Calculated properties

formula; space group; case; experiment; functional; computed smallest direct gap [eV]; strain energy Es [meV/atom]; uniaxial stress (+ tensile, − compressive) [GPa]
cadmium zinc oxide CdZn3O4; P-4m2, no. 115; uniaxial strain ε = -1% along [001]; CdZn3O4 (alloy, P63mc): band gap 2.46 eV (film, near-band-edge luminescence); HSE06; 1.839; 0.217; -0.525